Task: estimate the PET-OMAD-S (machine-learned potential) result for MgRhCuGa in F-43m.
Answer: min. optical phonon freq. at Γ (imag. as negative) 125.5 1/cm

Task: estimate the rVV10 result for GeSb2Te4 in R3m (remark: without LO-TO splitting).
Answer: highest phonon wavenumber at q = 0 (without LO–TO splitting) 171 1/cm
When GeSb2Te4 (alloy, R-3m) is measured, the highest zone-centre phonon is 172.5 cm⁻¹ (film, Raman scattering at 633 nm).

Task: estimate the MACE-MPA-0 (machine-learned potential) result for NaRb2N in No. 5 (remark: doubtful).
Answer: min. optical phonon freq. at Γ (imag. as negative) 45.26 1/cm

Q: What does SCAN+rVV10 give for BaPdTe2 in I-4m2?
A: The V/N is 30.1 Å³/atom.

Task: estimate the r2SCAN+rVV10 result for TiZrVSe6 in No. 146.
Answer: density ρ 5.400 g/cm3, mean nearest-neighbour (NN) spacing 2.557 Å, unit-cell parameter a 6.224 Å, unit cell dimension c 18.26 Å and mean bond length between the V site and its 6 nearest neighbours 2.543 Å

Q: What does vdW-DF-cx give for Cs2NaLiS2 in P-4m2?
A: The computed bandgap is 2.68 eV.

Q: What does r²SCAN give for zinc-blende CdTe in No. 216 (-0.5% uniaxial deformation along [111])?
A: The unit-cell parameter a is 6.554 Å, the density ρ is 5.664 g/cm3, the mean nearest-neighbour (NN) spacing is 2.835 Å, the shortest bond length from Cd to its first coordination sphere is 2.835 Å, the largest Cd–ligand distance in the first coordination shell is 2.839 Å and the mean transverse strain ε_trans is 0.144 %.
In the lab, unstrained CdTe (F-43m) shows a = 6.482 Å and a density of 5.9 g/cm³ (298 K).

Task: estimate the PBEsol+D3 result for CsBrF2 in No. 58 (P = 4 GPa).
Answer: computed lowest direct bandgap 3.050 eV

Q: What does SevenNet-l3i5 (machine-learned potential) give for TiGeSi2O8 in No. 71?
A: The bulk modulus is 232 GPa.

Task: estimate the SevenNet-l3i5 (machine-learned potential) result for WGe2 in I4/mmm (+1% biaxial strain in the (001) plane).
Answer: V/N 15.7 Å³/atom

Task: estimate the r²SCAN result for Li2TlGaTe4 in I-4 (-1% uniaxial strain along [001]).
Answer: ε_s 11.5

Task: estimate the r2SCAN+SOC result for Ru5Cu3 in No. 38.
Answer: density of electronic states g(E) within roughly 0.2 eV on either side of the Fermi level 1.073 states/eV per atom

Q: What does LDA give for CsCo2P2 in No. 139?
A: The density of electronic states g(E) within roughly 0.2 eV on either side of the Fermi level is 0.526 states/eV per atom.

Task: estimate the r²SCAN result for L12 Pt3Sn (biaxially strained by +2% in the (001) plane).
Answer: density of electronic states g(E) within roughly 0.2 eV on either side of the Fermi level 0.262 states/eV per atom, Fermi velocity averaged over the Fermi surface 3.545 10⁵ m/s, strain energy 9.090 meV/atom and average in-plane normal stress (+ tensile, − compressive) 4.279 GPa

Task: estimate the PET-OMat-S+D3(BJ) (machine-learned potential) result for 1T-HfSe2 (+1.5% biaxial strain parallel to (0001), zero out-of-plane strain).
Answer: strain energy 5.002 meV/atom and average in-plane normal stress (+ tensile, − compressive) 2.117 GPa

Task: estimate the r²SCAN result for MgZn5CdTe7 in No. 8.
Answer: min. optical phonon freq. at Γ (imag. as negative) 29.07 1/cm